crystal  symmetry  case  theory  result  experiment
Li2CdSiTe4  I-42m, No. 121  -  r2SCAN+rVV10  cell volume per atom 30.0 A^3/atom  -
Sc4In2O  I4/mmm  -  r2SCAN+rVV10  net magnetization 0.00 μ_B/atom  -
Ba2Ir3O10  C2/m  -  r2SCAN  shear modulus G 65 GPa; elastic modulus 166 GPa  -
SrRhPb(001) slab  C2/m, No. 12  -  r2SCAN  vacuum work function 2.56 eV  -
LaTiN2  Pmmn, No. 59  -  r2SCAN  theoretical density 6.37 g/cc; formation energy with respect to competing phases 22 meV per atom; cohesive energy 6.26 eV atom⁻¹; density of states at the Fermi energy 0.39 per eV per atom  -
Gd2Ni7  R-3m  (10-14) surface  r2SCAN  surface energy 1.91 J m-2  -
alpha-gadolinium metaborate(001) slab  -  -  r2SCAN  surface energy 0.52 J m-2  -
Bi2MgMnO6  R3  -  r2SCAN+U  computed lowest direct bandgap 2.13 eV; computed band gap including spin-orbit coupling 1.89 eV  -
Ni2PtCu  P4/mmm, No. 123  -  r2SCAN  cell volume per atom 12.1 A^3/atom  -
ZrTi5C3  C2/m, No. 12  -  PBEsol  bulk modulus B 187 GPa  -
RbMnO2  P-1, No. 2  -  r2SCAN  computed band gap 2.23 eV  -
NaBiTe2  R-3m  -  HSE06  computed lowest direct bandgap 1.86 eV; computed band gap including spin-orbit coupling 0.76 eV  -
Bi4Te5S  Cm  -  the study of doping limits (r2SCAN+rVV10, against HSE06's band edges)  E_C − E_F at the n-type doping limit 0.04 eV; p-type Fermi level limit above E_v -0.06 eV  -
wurtzite-stannite Cu2MgSiS4  -  -  HSE06  computed lowest direct bandgap 3.11 eV  band gap = 3.2 eV (orthorhombic)
Sr2NiSi  Cmcm, No. 63  -  r2SCAN  net magnetization 0.00 μ_B/atom  -
V2RhIr5  P4/mmm  (111) surface  r2SCAN  surface energy 3.01 J m-2  -
BaCu2Sb2  P4/nmm  -  r2SCAN  cell volume per atom 23.6 A^3/atom  -
PrCo2As2  I4/mmm  (001) surface  r2SCAN  vacuum work function 2.21 eV  -
AgCd2AlTe4  I-42m  -  HSE06+D3  computed lowest direct bandgap 1.97 eV; computed band gap including spin-orbit coupling 1.73 eV; theoretical density 5.77 g/cc; formation energy with respect to competing phases 2 meV per atom  -
Ti18Nb12B36N  Amm2, No. 38  without spin polarization  r2SCAN  cell volume per atom 10.3 A^3/atom  -
alpha-Sr3(PO4)2  R-3m  (0001) surface  r2SCAN+rVV10  electron affinity at the semilocal level -1.86 eV; ionisation energy I at the semilocal level 4.62 eV  -
Cu2HfSe3  C2/m, No. 12  -  an optimally tuned hybrid with spin-orbit coupling  computed band gap 1.44 eV  -
Eu3HgO  Pm-3m, No. 221  -  r2SCAN  shear modulus G 27 GPa; elastic modulus 70 GPa  -
chalcopyrite copper gallium telluride  -  -  HSE06 with spin-orbit coupling where it matters, averaged at 300 K, over all directions  HSE06 mean hole effective mass m_h* 0.38 m0  CuGaTe2 (I-42d): hole mass = 0.65 m_e (powder, doped, 300 K, density-of-states mass from measured Seebeck and Hall data)